- KNa2POS3 (Cm), at 0.5 GPa: GGA-PBEsol lowest optical phonon at the zone centre (negative if imaginary) 75.71 cm⁻¹, mean electronic relative permittivity 3.530, long-wavelength refractive index (mean over directions) 1.879
- Ga2AlAs3 (P-3m1), on the lattice of In2AlAs3: r²SCAN computed band gap 0.00 eV
- AlGa<sub>3</sub>SbP<sub>2</sub>N (Pmm2, #25): r²SCAN formation energy -0.40 eV/atom
- ordered Al<sub>0.5</sub>In<sub>0.25</sub>Ga<sub>0.25</sub>As<sub>0.25</sub>Sb<sub>0.75</sub> (Amm2, #38): GGA-PBEsol shear modulus (Hill average) 26.84 GPa, Young's modulus (Hill average) 68.63 GPa, Poisson's ratio (Hill average) 0.279, Vickers hardness (empirical estimate) 4.053 GPa, longitudinal speed of sound in a polycrystal 4.223 km/s, transverse speed of sound in a polycrystal 2.340 km/s
- SrPt4O8 (R-3m): GGA-PBEsol density of states within about 0.4 eV of the Fermi level 0.696 states/eV per atom
- ordered Zn<sub>0.5</sub>Cd<sub>0.5</sub>AsP (P1, #1): HSE volume 22.0 Å³/atom
- V2Fe (Fddd): HSE (remark: without LO-TO splitting) highest zone-center phonon frequency 357 cm-1
- CaO<sub>2</sub> (Pna2<sub>1</sub>, #33), -3% (001) biaxial strain, out-of-plane dimension fixed: PET-OMat-S+D3(BJ) (machine-learned potential) energy relative to the unstrained cell 16.60 meV/atom, mean in-plane stress, positive in tension -7.515 GPa
- ordered HgSi<sub>0.25</sub>Ge<sub>0.75</sub> (R3m, #160), in the Sn<sub>4</sub>SiGe<sub>3</sub> lattice: GGA-PBEsol computed band gap 0.00 eV
- K2TlPO4 (I-42m): AM05 (remark: doubtful) hole mass (harmonic mean over directions) 4.657 m_e
- RbRhSe2 (R-3m): GGA-PBEsol elastic constant C13 36.29 GPa, elastic constant C33 71.99 GPa, elastic constant C44 30.65 GPa, Poisson's ratio (Hill average) 0.274, longitudinal speed of sound in a polycrystal 4.027 km/s, transverse speed of sound in a polycrystal 2.248 km/s
- Ga<sub>2</sub>MgSe<sub>4</sub> (P-42m, #111): DFT-LDA mean electron effective mass 0.15 m_e
- GaAl<sub>2</sub>As<sub>2</sub>Bi (Cm, #8): GW (G0W0 from HSE06) computed smallest direct gap 1.190 eV
- ordered In<sub>0.25</sub>Ga<sub>0.25</sub>Al<sub>0.5</sub>Sb (P-42m, #111): DFT-LDA hole mass (harmonic mean over directions) 0.101 m_e, shear modulus (Hill average) 28.66 GPa, Young's modulus (Hill average) 73.00 GPa, elastic constant C11 80.71 GPa, elastic constant C12 40.63 GPa
- Co<sub>2</sub>Mo (Fd-3m, #227): MS0 formation energy 0.00 eV/atom
- InAu<sub>9</sub>Sb<sub>2</sub> (P-3m1, #164): HSE volume 19.1 Å³/atom
- Lu<sub>2</sub>Si<sub>2</sub>O<sub>7</sub> (C2/m, #12), ε<sub>biax</sub> = +1.5% in the (100) plane: PBEsol+D3(BJ) energy relative to the unstrained cell 3.258 meV/atom, mean in-plane stress, positive in tension 2.820 GPa
- monoclinic InSe (C2/m): B1WC computed band gap 1.70 eV; vs measured: InSe (R3m): band gap 1.35 eV (at an unstated temperature, from exciton peaks in transmission)
- CsErS2 (R-3m), +2.4% biaxial strain in the (0001) plane, other dimensions held: PET-OMat-S (machine-learned potential) (remark: without LO-TO splitting) highest zone-center phonon frequency 252 cm-1
- Sn2SiGe4C (Cm): GGA-PBEsol density of states within about 0.4 eV of the Fermi level 0.195 states/eV per atom, shear modulus (Hill average) 36.57 GPa, Young's modulus (Hill average) 94.08 GPa, highest zone-centre vibration of the computed cell 555.5 cm⁻¹, energy of mixing from Sn2Si5C and Sn2Ge5C in the Cmm2 structure -16.80 meV/atom, Poisson's ratio (Hill average) 0.286
- ordered BeCdZn<sub>0.5</sub>Hg<sub>0.5</sub>S<sub>3</sub> (Cm, #8): r²SCAN lattice constant a 20.44 Å, lattice constant b 3.834 Å, lattice constant c 6.673 Å, density 4.708 g/cm³, mean distance to the nearest neighbour 2.280 Å, β of the conventional cell 109.0 °
- ordered Mg<sub>0.25</sub>Cd<sub>0.25</sub>Hg<sub>0.5</sub>Se (I-42m, #121), -0.8% [100] uniaxial strain: r²SCAN lowest optical phonon at the zone centre (negative if imaginary) 21.82 cm⁻¹
- ordered Hf<sub>0.75</sub>Zr<sub>0.25</sub>O<sub>2</sub> (I-42m, #121): r²SCAN highest zone-centre vibration of the computed cell 726.4 cm⁻¹, energy of mixing from HfO2 and ZrO2 in the P42/nmc structure 0.843 meV/atom
- Cs3K2AuSb2 (R-3m), -1.2% biaxial strain in the (0001) plane: RS-DDH computed band gap 1.91 eV